InGa₇TeSe₇ [P3m1]
functional: HSE06+D3(BJ)
calculated largest spacing between adjacent energy levels near the Fermi level: 0.927 eV
calculated occupied-unoccupied gap: 0.927 eV

In₄GaAl₃N₈ [Pm], Sc-on-In substitution (site 2 of 4), 1 of 8 replaced
functional: DD-r2SCANH
calculated largest spacing between adjacent energy levels near the Fermi level: 2.729 eV
calculated occupied-unoccupied gap: 2.729 eV

CsAcTe₂ [R3̄m], Sb-on-Te substitution, Sb doping level: 7.14%
functional: HISS
remark: doubtful: the cells may be in different spin or electronic states, so their differences needn't come from the stated change
calculated largest spacing between adjacent energy levels near the Fermi level: 1.208 eV
calculated occupied-unoccupied gap: 0.992 eV

Sr₂CuO₂Cl [R3̄m], N-on-O substitution, 1 of 8 replaced
functional: HSE06
remark: doubtful: the run may have ended in a false, metastable or unconverged electronic or spin state
calculated largest spacing between adjacent energy levels near the Fermi level: 2.007 eV
calculated occupied-unoccupied gap: 1.260 eV

H₂CuSeO₅ [P1̄], neutral vacant O site (site 5 of 5), calculated in a cell of 36 atoms
functional: HSE06
remark: doubtful
calculated largest spacing between adjacent energy levels near the Fermi level: 2.969 eV

Ag₂CdGeS₄ [Pna2₁]
functional: revPBE0
calculated largest spacing between adjacent energy levels near the Fermi level: 2.800 eV
calculated occupied-unoccupied gap: 2.800 eV
lab value: band gap = 2.32 eV (UV/vis/NIR diffuse reflectance)

InAl₃P₂As₂ [Cm], O-on-P substitution (next to 3 Al and 1 In), 1 of 8 replaced
functional: HSE06
calculated largest spacing between adjacent energy levels near the Fermi level: 0.598 eV
calculated occupied-unoccupied gap: 0.598 eV
net spin magnetization integrated over the cell: 1 Bohr magnetons
largest single-site spin moment (m_max): 0.164 Bohr magnetons

NaLiZnO₂ [C2/m], Mg-on-Li substitution, 1 of 6 replaced
functional: HSE06
calculated largest spacing between adjacent energy levels near the Fermi level: 2.736 eV
calculated occupied-unoccupied gap: 0.000 eV

calcite calcium carbonate [R3̄c], P-on-O substitution, 1 of 24 replaced
functional: PBEsol
calculated largest spacing between adjacent energy levels near the Fermi level: 2.522 eV
calculated occupied-unoccupied gap: 0.884 eV

Ca₂AlGeAs [P1̄], neutral vacant Ca site (8-fold site), calculated in a cell of 30 atoms
functional: HSE06
calculated largest spacing between adjacent energy levels near the Fermi level: 0.258 eV
calculated occupied-unoccupied gap: 0.000 eV

Ca₃ScCoO₆ [R3̄c], Mg-on-Co substitution, 1 of 4 replaced
functional: HSE06
remark: doubtful
calculated largest spacing between adjacent energy levels near the Fermi level: 1.912 eV

SrPb3Te4 [Cmmm], Ba substituting for Sr, 1 in 4
functional: r2SCAN
calculated largest spacing between adjacent energy levels near the Fermi level: 1.342 eV
calculated occupied-unoccupied gap: 1.342 eV

CoAlCl₆, Rh-on-Co substitution in a sheet, 1 of 4 replaced
functional: r2SCAN+rVV10
calculated largest spacing between adjacent energy levels near the Fermi level: 1.875 eV
calculated occupied-unoccupied gap: 1.875 eV

ZnIn6GeN8 [Pm], Al substituting for In (site 6 of 6), 1 in 12
functional: GW (G0W0 from r2SCAN)
calculated largest spacing between adjacent energy levels near the Fermi level: 0.603 eV
calculated occupied-unoccupied gap: 0.603 eV

BaLaNO [Pmc2₁], P-on-N substitution, P doping level: 6.25%
functional: HSE06
calculated largest spacing between adjacent energy levels near the Fermi level: 2.067 eV
calculated occupied-unoccupied gap: 2.067 eV

TiSn₃S₆Se₂ [P3̄m1], neutral vacant S site (site 1 of 3), calculated in a cell of 36 atoms
functional: HSE06+D3(BJ)
remark: doubtful: the cells may differ in a second way, such as a distortion that only some of them made, so their differences needn't come from the stated change
calculated largest spacing between adjacent energy levels near the Fermi level: 1.157 eV
calculated occupied-unoccupied gap: 1.157 eV

AsSeS [P1], neutral vacant Se site (site 2 of 2), calculated in a cell of 36 atoms
functional: HSE06+D3(BJ)
calculated largest spacing between adjacent energy levels near the Fermi level: 1.968 eV
calculated occupied-unoccupied gap: 1.968 eV

strontium lutetium oxide [Cmcm]
functional: PBE0
calculated largest spacing between adjacent energy levels near the Fermi level: 5.468 eV
calculated occupied-unoccupied gap: 5.468 eV

Hf3ZrS7Se [P3m1], Sb substituting for Hf (site 2 of 3), 1 in 12
functional: HSE06+D3(BJ)
calculated largest spacing between adjacent energy levels near the Fermi level: 0.272 eV
calculated occupied-unoccupied gap: 0.000 eV

silver aluminum sulfide [P3m1], Pb-on-Al substitution, 1 of 9 replaced
functional: PBEsol
calculated largest spacing between adjacent energy levels near the Fermi level: 0.912 eV
calculated occupied-unoccupied gap: 0.000 eV
lab value: undoped AgAlS2 (chalcopyrite, I-42d): band gap = 3.13 eV

Cd₃Zn₆Se₃AsTe₅ [Cm], long dopant–dopant distance
functional: HSE06
calculated largest spacing between adjacent energy levels near the Fermi level: 1.274 eV
calculated occupied-unoccupied gap: 0.000 eV

Mg₂CdZn₅O₈ [P3m1], neutral Zn-on-Mg antisite (site 1 of 2), calculated in a cell of 48 atoms
functional: PBEsol
calculated largest spacing between adjacent energy levels near the Fermi level: 0.306 eV
calculated occupied-unoccupied gap: 0.306 eV

CdSnO3 [Pnma], Si substituting for Sn, 1 in 8
functional: DD-r2SCANH
calculated largest spacing between adjacent energy levels near the Fermi level: 3.391 eV
calculated occupied-unoccupied gap: 3.391 eV
lab value: undoped CdSnO3 (Pnma): band gap = 3.0 eV (powder)

K₃Ta₂NbO₉ [Cmmm], neutral vacant O site (site 2 of 4), calculated in a cell of 30 atoms
functional: HSE06
remark: doubtful: the run may have ended in a false, metastable or unconverged electronic or spin state
calculated largest spacing between adjacent energy levels near the Fermi level: 3.037 eV
calculated occupied-unoccupied gap: 0.000 eV
net spin magnetization integrated over the cell: 0.250 Bohr magnetons
largest single-site spin moment (m_max): 0.038 Bohr magnetons